Computed values

Q: What does HSE06 give for Li2Mg2InGaO6 in C2?
A: The computed bandgap is 4.69 eV.

Task: estimate the HSE06 result for SrAgSCl in P4/nmm (uniaxial ε_[001] = +2.4%, ε_⊥ = 0).
Answer: computed bandgap 2.07 eV

Q: What does evGW0@r2SCAN give for strontium telluride in P6_3/mmc (uniaxial strain ∥ [11-20]: +2.4%)?
A: The computed bandgap is 3.19 eV.
In experiments on unstrained SrTe (Fm-3m), the smallest direct gap is 3.6 eV (optical spectroscopy).

Q: What does AM05 give for Hf4PdPt3Ge4 in P-43m?
A: The computed bandgap is 0.93 eV.

Q: What does PBEsol give for HfTi2Zr6Ag3 in Cmmm?
A: The computed bandgap is 0.00 eV.

Q: What does PBEsol give for Ga3AlN4 in P-43m (uniaxial strain ∥ [001]: +1.6%)?
A: The computed bandgap is 2.23 eV.
Measurements on Al0.25Ga0.75N (alloy, amorphous) find an optical gap of 4.1 eV (film, from transmission cutoff near 300 nm, UV-visible transmission).

Q: What does HSE06 give for ZrMoGe2Si2 in C2/m?
A: The computed bandgap is 0.00 eV.

Task: estimate the HISS result for Mg2SnSiN4 in I-4.
Answer: computed bandgap 4.25 eV

Q: What does LDA give for HfSn2 in I4/mmm?
A: The computed bandgap is 0.00 eV.

Q: What does HSE06 give for ReRh2 in Cmcm (external pressure of 7.5 GPa)?
A: The computed bandgap is 0.00 eV.

Task: estimate the HSE06 result for Sc2RuAl in Fm-3m.
Answer: computed bandgap 0.00 eV

Task: estimate the SOGGA11-X result for Ba2InO3Br in P4/nmm (+1% biaxial strain parallel to (001)).
Answer: computed bandgap 5.20 eV

Q: What does HSE06 give for polar orthorhombic hafnium oxide in Pca2_1?
A: The computed bandgap is 6.05 eV.
Experiment gives HfO2 (monoclinic, P21/c) a band gap of 5.7 eV.

Q: What does HISS give for Mg2ZnNi in P4/mmm?
A: The computed bandgap is 0.00 eV.

Task: estimate the LDA result for MgHgS2 in Pmc2_1.
Answer: computed bandgap 1.03 eV

Q: What does OFR2 give for FrNaCuPo2 in I-4m2?
A: The computed bandgap is 0.00 eV.